{"formula": "γ-silicon nitride", "sg": "#227", "case": "point defect Pd_{Si} (6-fold site), 4.17% Pd", "expt.": "undoped Si3N4 (cubic spinel, Fd-3m): band gap 4.8 eV (powder, soft X-ray absorption and emission spectroscopy)", "xc": "HSE06", "computed widest gap near the Fermi level [eV]": 4.067, "computed gap between filled and empty levels [eV]": 4.067}
{"formula": "PdSeI₂", "sg": "#2", "xc": "MACE-MPA-0+D3(BJ) (machine-learned potential)", "shear modulus (Hill average) [GPa]": 8.41, "Young's modulus (Hill average) [GPa]": 22.35, "Poisson's ratio (Hill average)": 0.330, "longitudinal speed of sound in a polycrystal [km/s]": 2.310, "transverse speed of sound in a polycrystal [km/s]": 1.165, "elastic Debye temperature [K]": 126.0}
{"formula": "K₂NaInBr₄", "sg": "#10", "case": "point defect Oᵢ[0], 32-atom cell", "xc": "r²SCAN+D3(BJ)", "computed widest gap near the Fermi level [eV]": 2.276, "computed gap between filled and empty levels [eV]": 2.276}
{"formula": "ScZr₂Co", "sg": "#62", "case": "(001) surface, 8.5 Å film", "xc": "HSE06", "computed band gap [eV]": 0.00}
{"formula": "SmNi₂Si₂", "sg": "#139", "case": "(100) surface, 7.9 Å film", "xc": "PET-OMat-S (machine-learned potential)", "surface energy [J/m2]": 1.54}
{"formula": "famatinite-type Cu₃AsSe₄", "case": "point defect Ag_{As}, 1 in 4", "xc": "SG4", "substitution energy [eV]": 0.57}
{"formula": "Sc₈AsP₃Se₄", "sg": "#166", "xc": "PBEsol", "volume [Å³/atom]": 19.1}
{"formula": "Pd2AgSn2", "sg": "P-3m1", "case": "Ga substituting for Sn, 1 in 12", "xc": "r2SCAN", "lattice constant a [Å]": 4.578, "lattice constant c [Å]": 5.388, "mean distance from the doped site to its 5 nearest neighbours [Å]": 2.648, "change in volume per atom [%]": -1.147}
{"formula": "Au₂AgIn₂Sn", "sg": "#115", "case": "point defect In_{Ag}[0], 24-atom cell", "xc": "PBEsol", "remark": "doubtful", "density of states within about 0.4 eV of the Fermi level [states/eV per atom]": 0.328}
{"formula": "CaPtP", "sg": "#164", "case": "point defect V_{P}[0], 54-atom cell", "xc": "HSE06", "density of states within about 0.4 eV of the Fermi level [states/eV per atom]": 0.433}
{"formula": "CaLaPd₄Ge₂", "sg": "#187", "case": "point defect Al_{Ge}, 1 in 8", "xc": "HSE06", "density of states within about 0.4 eV of the Fermi level [states/eV per atom]": 0.456}
{"formula": "ZrTiO4", "sg": "P21", "case": "(001) surface, 15.3 Å film", "xc": "HSE06", "ionization energy [eV]": 4.69}
{"formula": "HfZr2MoC4", "sg": "C2/m", "xc": "PBEsol", "computed band gap [eV]": 0.00}
{"formula": "BaFeS₂O₈", "sg": "#147", "case": "point defect V_{S}[0], 36-atom cell, from the pure elements", "xc": "HSE06", "remark": "doubtful: it includes the strain energy of another functional's geometry", "defect formation energy [eV]": 11.06}
{"formula": "cubic Laves phase terbium dialuminide", "xc": "OFR2", "density of states within about 0.4 eV of the Fermi level [states/eV per atom]": 1.700, "spin polarisation near the Fermi level [%]": -70.19, "largest spin moment on one atom [μB]": 5.767}
{"formula": "antifluorite beryllium carbide", "xc": "DD-PBE0", "computed band gap [eV]": 2.03}
{"formula": "Zn₂Cl₃Br", "sg": "#25", "case": "point defect S_{Cl} (site 3 of 3), 1 in 12", "xc": "LDA", "net spin moment of the cell [μB]": 0.999, "largest spin moment on one atom [μB]": 0.423}
{"formula": "Co₂AlSi₂", "sg": "#164", "case": "point defect Ag_{Co}, 1 in 12", "xc": "r2SCAN", "lattice constant a [Å]": 3.935, "lattice constant c [Å]": 4.622, "mean distance from the doped site to its 11 nearest neighbours [Å]": 2.603, "change in volume per atom [%]": 3.017}
{"formula": "Zr10Si7", "sg": "P-31m", "case": "neutral C interstitial, 34-atom cell", "xc": "BEEF-vdW", "density of states within about 0.4 eV of the Fermi level [states/eV per atom]": 0.612}
{"formula": "Ti2FeIr", "sg": "P4/mmm", "xc": "PBEsol", "elastic constant C12 [GPa]": 133.1, "elastic constant C13 [GPa]": 171.2, "elastic constant C33 [GPa]": 313.1, "elastic constant C44 [GPa]": 79.57, "largest spin moment on one atom [μB]": 0.930, "Poisson's ratio (Hill average)": 0.328}
{"formula": "SrMgPdGe₂", "sg": "#119", "case": "point defect In_{Pd}, 1 in 5", "xc": "r2SCAN", "lattice constant a [Å]": 4.361, "lattice constant c [Å]": 11.23, "mean distance from the doped site to its 4 nearest neighbours [Å]": 2.782, "change in volume per atom [%]": 2.746}
{"formula": "MgAg₅Zn₂", "sg": "#140", "case": "point defect Ag_{Mg}[0], 32-atom cell, from the pure elements", "xc": "r2SCAN", "remark": "doubtful", "defect formation energy [eV]": 0.42}
{"formula": "CrSbS3", "sg": "Pnma", "case": "P substituting for S (next to 2 Cr and 1 Sb), 1 in 24", "xc": "r²SCAN+rVV10", "net spin moment of the cell [μB]": 23, "largest spin moment on one atom [μB]": 2.889}
{"formula": "MnFe2Ni", "sg": "P-6m2", "case": "neutral Fe-on-Ni antisite, 36-atom cell", "xc": "PBEsol", "remark": "doubtful", "density of states within about 0.4 eV of the Fermi level [states/eV per atom]": 1.241, "spin polarisation near the Fermi level [%]": -8.72, "largest spin moment on one atom [μB]": 2.184}